Calculated properties

compound & space group & case & theory & computed VBM–CBM gap [eV] & experimental value \\
\hline
PbBrCl & Cmmm & 1 + 1 superlattice & GGA-PBEsol & 2.45 & - \\
SnSSe & - & two-dimensional crystal & PBEsol+D3 & 0.89 & - \\
2H-WSe2 & - & - & PBEsol0 & 2.01 & band gap 1.3 eV (2H, time-resolved ARPES) \\
Cu2TlInSe4 & I-4 & - & GGA-PBE & 0.00 & - \\